With r2SCAN, we obtain for thallium lutetium oxide (TlLuO2) [R-3m] a volume per atom of 16.2 Å³/atom.
Calculations on B2CN2 [R3m] with r2SCAN yield a volume per atom of 5.8 Å³/atom.
With r2SCAN, we obtain for intermetallic MnPtBe2 [Fm-3m] a volume per atom of 11.0 Å³/atom.
With r2SCAN+rVV10, we obtain for cesium hexachloroplumbate(IV) [Fm-3m] a volume per atom of 30.9 Å³/atom. In experiments on it, the volume is 31.57 Å³/atom (diffraction).
With r2SCAN, we obtain for Ba(NH2)2 [C2/m] a volume per atom of 13.2 Å³/atom.
Calculations on NaLiF2 [Pna21] with r2SCAN yield a volume per atom of 10.4 Å³/atom.
With r2SCAN, we obtain for Mn4P2Sc2Si [Amm2] a volume per atom of 14.9 Å³/atom.
Calculations on intermetallic Li5GdBi3 [R-3m] with PBE yield a volume per atom of 23.8 Å³/atom.
With r2SCAN+rVV10, we obtain for thallium fluoride [R-3] a volume per atom of 25.8 Å³/atom. As measured, TlF (Pma2) has a volume of 20.52 Å³/atom (diffraction).
With r2SCAN, we obtain for Mn2(NH3)S2 [P21/m] a volume per atom of 15.1 Å³/atom.
Calculations on calcium lutetium platinum phosphide (CaLuPt2P2) [P63/mmc] with r2SCAN yield a volume per atom of 19.1 Å³/atom.
With r2SCAN+rVV10, we obtain for cesium silver sulfide (CsAgS) [Cmcm] a volume per atom of 32.0 Å³/atom.
Calculations on intermetallic Pt3Ga2Al3 [R-3m] with r2SCAN yield a volume per atom of 16.5 Å³/atom.
With PBE, we obtain for MnPtAl [P63/mmc] a volume per atom of 14.8 Å³/atom.
With r2SCAN, we obtain for gadolinium tantalum carbide (GdTa4C5) [R-3m] a volume per atom of 11.9 Å³/atom.
With r2SCAN, we obtain for cesium silver silicide (Cs3AgSi5) [Imm2] a volume per atom of 35.7 Å³/atom.
With r2SCAN, we obtain for zirconium cobalt silicide (ZrCoSi) [Pnma] (nonmagnetic calculation) a volume per atom of 14.6 Å³/atom.
With PBE, we obtain for TbFeH3 [Pm-3m] (no spin) a volume per atom of 8.7 Å³/atom.
Calculations on tungsten molybdenum boride (WMo3B2) [Fmm2] with r2SCAN yield a volume per atom of 12.2 Å³/atom.
Calculations on CeCo2Ni3 [Cmmm] with r2SCAN yield a volume per atom of 13.5 Å³/atom.
Calculations on B2C3Mo7 [C2/m] with r2SCAN yield a volume per atom of 11.4 Å³/atom.
Calculations on BiMgO2I [P4mm] with r2SCAN+rVV10 yield a volume per atom of 20.7 Å³/atom.
With r2SCAN, we obtain for zinc germanium nitride [P-42c] a volume per atom of 11.3 Å³/atom. In experiments on ZnGeN2 (Pna21), the volume is 11.40 Å³/atom (diffraction).
With r2SCAN, we obtain for RuZnP [P4/nmm] a volume per atom of 14.6 Å³/atom.
With PBE, we obtain for rubidium manganese vanadium chloride (Rb2MnVCl6) [Fm-3m] a volume per atom of 25.6 Å³/atom.
With r2SCAN+rVV10, we obtain for thallium palladium fluoride (Tl2PdF4) [P4/mmm] a volume per atom of 19.8 Å³/atom.
Calculations on thallium strontium iodide (TlSrI3) [Cmcm] with HSEsol yield a volume per atom of 41.6 Å³/atom.
With r2SCAN+rVV10, we obtain for Cl2MnO2Sr2 [I4/mmm] a volume per atom of 18.2 Å³/atom.
With r2SCAN, we obtain for BaF5IPb2 [P4/nmm] a volume per atom of 20.3 Å³/atom.
Calculations on thallium zirconium tin sulfide (Tl2ZrSnS4) [C2/c] with r2SCAN+rVV10 yield a volume per atom of 24.8 Å³/atom.
Calculations on BaLaAuTe3 [Cmcm] with r2SCAN+rVV10 yield a volume per atom of 33.6 Å³/atom.
Calculations on barium cadmium phosphide (BaCd2P2) [Pnnm] with PBE yield a volume per atom of 28.7 Å³/atom.